Computed values

DFT-PBE predicts that ordered Sn0.5Si2.5C [Cm] (+3% biaxial (001) strain at constant perpendicular cell length) has a density of states within about 0.2 eV of the Fermi level of 0.078 states/eV per atom, an energy relative to the unstrained cell of 22.75 meV/atom and a mean in-plane stress, positive in tension of 6.965 GPa.

DFT-PBEsol gives α-Ta2C [P-3m1] (pressure: 5 GPa) a density of states within about 0.2 eV of the Fermi level of 0.235 states/eV per atom.

TPSS gives WC-type WN a density of states within about 0.2 eV of the Fermi level of 0.521 states/eV per atom and a mean Fermi velocity of 7.032 10⁵ m/s.

DFT-PBE gives intermetallic CuIn4 [I4/mmm] (under uniaxial strain of -1.5% in the [100] direction) a density of states within about 0.2 eV of the Fermi level of 0.416 states/eV per atom, an energy relative to the unstrained cell of 0.609 meV/atom and a uniaxial stress, positive in tension of -0.390 GPa.

WC predicts that palladium nickel silicide (PdNiSi2) [P21/m] (+1% biaxial strain parallel to (001)) has a density of states within about 0.2 eV of the Fermi level of 0.307 states/eV per atom.

rev-vdW-DF2 predicts that Cu3GeO4 [Cm] has a density of states within about 0.2 eV of the Fermi level of 0.523 states/eV per atom.

DFT-PBEsol gives Pb2TiMoO6 [P4/mmm] a density of states within about 0.2 eV of the Fermi level of 0.278 states/eV per atom.

DFT (LDA) gives AgGaSeTe [Cm] a density of states within about 0.2 eV of the Fermi level of 0.403 states/eV per atom and a mean Fermi velocity of 6.888 10⁵ m/s.

DFT-r2SCAN predicts that InBAsSb [Pm] has a density of states within about 0.2 eV of the Fermi level of 0.087 states/eV per atom.

DFT-PBE predicts that SnSi3C2Ge2 [Pmm2] (-1.5% uniaxial strain along [010]) has a density of states within about 0.2 eV of the Fermi level of 0.350 states/eV per atom.

DFT-PBE predicts that γ-MoC [P-6m2] has a density of states within about 0.2 eV of the Fermi level of 0.216 states/eV per atom and a mean Fermi velocity of 5.515 10⁵ m/s.

DFT (LDA) predicts that ruthenium cobalt silicide (RuCo2Si6) [P-3m1] (+1% biaxial strain parallel to (11-20)) has a density of states within about 0.2 eV of the Fermi level of 0.345 states/eV per atom and a mean in-plane stress, positive in tension of 2.832 GPa.

DFT-PBEsol gives intermetallic Pt3Pd [Cmmm] (under uniaxial strain of +0.5% in the [100] direction) a density of states within about 0.2 eV of the Fermi level of 1.823 states/eV per atom, an energy relative to the unstrained cell of 0.190 meV/atom and a uniaxial stress, positive in tension of 0.854 GPa.

r2SCAN+rVV10 gives Ga2AlPSb2 [P3m1] (+0.75% biaxial strain in the (0001) plane) a density of states within about 0.2 eV of the Fermi level of 0.032 states/eV per atom.

DFT-r2SCAN gives tantalum tin platinum sulfide (TaSnPtS6) [P3m1] (pressure: 1 GPa) a density of states within about 0.2 eV of the Fermi level of 0.223 states/eV per atom.

AM05 gives Ca2Y2CSb2 [P-6m2] (remark: doubtful) a density of states within about 0.2 eV of the Fermi level of 0.095 states/eV per atom.

rVV10 predicts that an ultrathin sheet of HfNbSe2Te2 has a density of states within about 0.2 eV of the Fermi level of 0.519 states/eV per atom.

DFT-r2SCAN predicts that W has a density of states within about 0.2 eV of the Fermi level of 0.392 states/eV per atom, a mean Fermi velocity of 8.519 10⁵ m/s, a shear modulus (Hill average) of 160.4 GPa, a Young's modulus (Hill average) of 412.4 GPa, an elastic constant C11 of 552.0 GPa and an elastic constant C12 of 204.4 GPa. Experimentally, it has a shear modulus of 150 GPa (soft), a Young's modulus of 411 GPa (isotropic), a C11 of 501 GPa (bcc) and a C12 of 199 GPa (single crystal, 298 K).

BLYP gives intermetallic PtNiCu2Al4 [Pmm2] (+6.75% shear deformation between [001] and [010]) a density of states within about 0.2 eV of the Fermi level of 0.259 states/eV per atom.

DFT-PBE predicts that ordered Hf0.25Ti0.75N [C2/m] (-1% biaxial strain parallel to (100)) has a density of states within about 0.2 eV of the Fermi level of 0.415 states/eV per atom, an energy relative to the unstrained cell of 3.271 meV/atom and a mean in-plane stress, positive in tension of -5.142 GPa.

PBE+rVV10L predicts that an ultrathin sheet of MoSnS2Te2 has a density of states within about 0.2 eV of the Fermi level of 0.423 states/eV per atom.

r2SCAN+rVV10 gives intermetallic Rh2CdSn [Fm-3m] a density of states within about 0.2 eV of the Fermi level of 0.569 states/eV per atom and a mean Fermi velocity of 3.990 10⁵ m/s.

DFT-PBEsol gives rutile VO2 [P42/mnm] a density of states within about 0.2 eV of the Fermi level of 0.504 states/eV per atom, a spin polarisation near the Fermi level of 83.72 % and a largest spin moment on one atom of 1.022 μB.

DFT-PBE gives intermetallic Tl3Pb [P63/mmc] a density of states within about 0.2 eV of the Fermi level of 0.531 states/eV per atom.

DFT (LDA) gives corundum-type Ti2O3 [R-3c] (+1% biaxial (10-10) strain at constant perpendicular cell length) (remark: doubtful) a density of states within about 0.2 eV of the Fermi level of 0.412 states/eV per atom.

vdW-DF-cx predicts that GeSi3C3Sn [R3m] has a density of states within about 0.2 eV of the Fermi level of 0.249 states/eV per atom.

DFT-PBE predicts that hafnium carbide (HfC) [P63/mmc] has a density of states within about 0.2 eV of the Fermi level of 0.087 states/eV per atom.

PBE+D3 gives intermetallic NaSn2 [I4/mmm] a density of states within about 0.2 eV of the Fermi level of 0.464 states/eV per atom.

DFT-PBE gives ZnBC [P-6m2] a density of states within about 0.2 eV of the Fermi level of 0.277 states/eV per atom.

RPBE predicts that ordered Hf0.5Ti0.5IrSi2 [Pm] (pressure: 3 GPa) has a density of states within about 0.2 eV of the Fermi level of 0.533 states/eV per atom.

PBEsol+D3(BJ) gives Al a density of states within about 0.2 eV of the Fermi level of 0.396 states/eV per atom, a shear modulus (Hill average) of 38.54 GPa, a Young's modulus (Hill average) of 101.4 GPa, an energy relative to the P63/mmc structure of -15.13 meV/atom, a Poisson's ratio (Hill average) of 0.315 and a longitudinal speed of sound in a polycrystal of 7.059 km/s. Measurements on Al (Fm-3m) find a shear modulus of 26.1 GPa, a Young's modulus of 71 GPa (face-centered cubic), a Poisson's ratio of 0.33 (fcc) and a longitudinal speed of sound of 6420 m/s (298 K, rolled).

LDA (VWN) gives HfNiSi2 [Pmn21] (+1.5% biaxial strain in the (001) plane, other dimensions held) a density of states within about 0.2 eV of the Fermi level of 0.301 states/eV per atom.